1. RbBr₃ (rubidium tribromide) in R3̄m, #166: HSE06 hybrid DFT calculated band gap Eg 3.33 eV
2. SrMgNiPdSi2 in Cm: DFT (PBEsol) calculated band gap Eg 0.00 eV
3. Ti₂Ir₂CoCuAl₂ in P4̄m2, #115, spin-parallel state: HSE06 hybrid DFT net spin moment 0.18 μ_B/atom
4. Fe₃PtPdNi₇ in Pmmm, #47: r2SCAN meta-GGA maximum first-shell bond length around palladium 2.661 Å
5. Ti₂Nb₂CrN₅ in R3m, #160: r2SCAN meta-GGA heat of formation -1.38 eV per atom
6. Hf₃ScBi₂As₂ in P3m1, #156: PET-OMAD-S (machine-learned potential) bulk modulus K 98 GPa
7. cubic Pt₃Al, ε_biax = +1.6% in the (110) plane: DFT (PBEsol) atomic volume 14.8 Å³ per atom
8. niggliite (PtSn): MACE-MPA-0 (machine-learned potential) atomic volume 20.9 Å³ per atom [measured: volume = 19.78 Å³/atom (diffraction)]
9. Ag₄In in R3̄m, #166: MACE-MPA-0 (machine-learned potential) heat of formation 0.03 eV per atom
10. Ta3W2Mo3 in Imm2: EAM (force field) (remark: without LO-TO splitting) highest phonon wavenumber at q = 0 (without LO–TO splitting) 241 cm-1
11. TaAlGe in I4mm, #107: PET-OMat-S (machine-learned potential) (remark: without LO-TO splitting) highest phonon wavenumber at q = 0 (without LO–TO splitting) 268 cm-1
12. Zn₂SSe in Cm, #8, [100] axis strained uniaxially by -0.5%: DFT-LDA calculated band gap Eg 1.70 eV